Formula  Space group  System  Method  Remark  Result  experimental value
α-SnO  P4/nmm  +1.2% biaxial strain in the (001) plane  PBE+D3(BJ)  -  out-of-plane strain ε⊥ for the (001) orientation -0.815 %  -
Mg4NSbCl2  #119  -  PET-OMAD-S (machine-learned potential)  -  atomic volume 19 A^3/atom  -
Zn4Te3S  Cm  P1 order with 46% unlike pairs  PW91  -  computed energy gap 1.0 eV  -
HfZrTi2O8  I-4  +1.5% biaxial strain in the (001) plane  PBE0  -  computed energy gap 5.4 eV  -
SnSi2Ge3  Imm2  +1% uniaxial strain along [001], other dimensions held  GFN1-xTB (tight binding)  -  E_strain 0.802 meV atom⁻¹; uniaxial tensile stress (negative in compression) 1.058 GPa  -
HfTaSe4  -  2D form  DFT-PBE  without LO-TO splitting  top zone-centre optical mode 240 1/cm  -
Mg4InNbO8  #82  -  DFT (LDA)  doubtful: it includes the strain energy of another functional's geometry  formation enthalpy -2.6 eV atom⁻¹  -
HfZrO4  #59  uniaxial strain ε = -0.5% along [100]  DFT (LDA)  -  first-shell Zr bond distance (max.) 2.328 Å; average Poisson strain 0.168 %  -
Pb2ZrTiO6  #107  (001)-plane biaxial strain: +1.5%, cell clamped out of plane  PET-OMat-S (machine-learned potential)  -  E_strain 5.552 meV atom⁻¹; mean biaxial stress (tension positive) 4.043 GPa  -
YAlN2  #166  -  PET-MAD-S 1.6 (machine-learned potential)  -  atomic volume 11 A^3/atom  -
PbGeH8  #38  -  DFT-PBEsol  -  atomic volume 10 A^3/atom  -
Ta3SbO10  #38  -  PET-OMat-S (machine-learned potential)  without LO-TO splitting  top zone-centre optical mode 983 1/cm  -
Hf2Zr3S10  -  2D form, -1.2% equibiaxial in-plane strain  DFT-r2SCAN  -  ionization potential (IP) 6.7 eV  -
HgBiS2  P3m1  -  DFT-r2SCAN  -  density of states within about 0.2 eV of the Fermi energy 0.412 states/eV per atom; average vF 4.403 10⁵ m/s  -
AgIn3  #139  -  r2SCAN+rVV10  -  density of states within about 0.2 eV of the Fermi energy 0.397 states/eV per atom; average vF 13.19 10⁵ m/s  -
LaLuAl2O6  R32  -  DFT-PBE  -  CBM effective mass 1.84 m₀  -
NaCl-type CsI  -  (001)-plane biaxial strain: +3%, cell clamped out of plane  DFT-PBE  without LO-TO splitting  top zone-centre optical mode 55 1/cm  unstrained CsI (Pm-3m): highest zone-centre phonon 63.71 cm⁻¹ (measured phonon dispersion)
ThCr2Si2-type LuIr2Si2  -  -  DFT-PBE  -  atomic volume 16 A^3/atom  -
GaTe  -  2D form, in-plane uniaxial ε = +6%, ⊥ shortest lattice translation  DFT-r2SCAN  -  CBM effective mass 0.27 m₀  -
Si3C2Ge  Cmc21  -  PET-MAD-S 1.6 (machine-learned potential)  -  lowest zone-center optical phonon frequency (negative if imaginary) 123.0 1/cm  -
Cs2Zn2Cl3Br3  #187  under biaxial strain of -1.2% in the (10-10) plane  DFT-PBE  -  CBM effective mass 0.37 m₀  -
Al4Se3S  #156  cell parameters taken from Ga4Se3S  mBJ  -  reciprocal of the direction-averaged inverse hole effective mass 0.619 m₀  -
Mg2HgIn2Pb  #6  -  DFT-PBEsol  -  lattice parameter a 6.579 Å; b-axis length 4.469 Å; cell parameter along the c axis 9.802 Å; theoretical density 7.909 g/cm³; nearest-neighbor distance averaged over all atoms 3.068 Å; ∠(a, c) of the conventional cell 91.84 deg  -
AgCu2Ge  #216  under 6 GPa  DFT-PBEsol  -  atomic volume 13 A^3/atom  -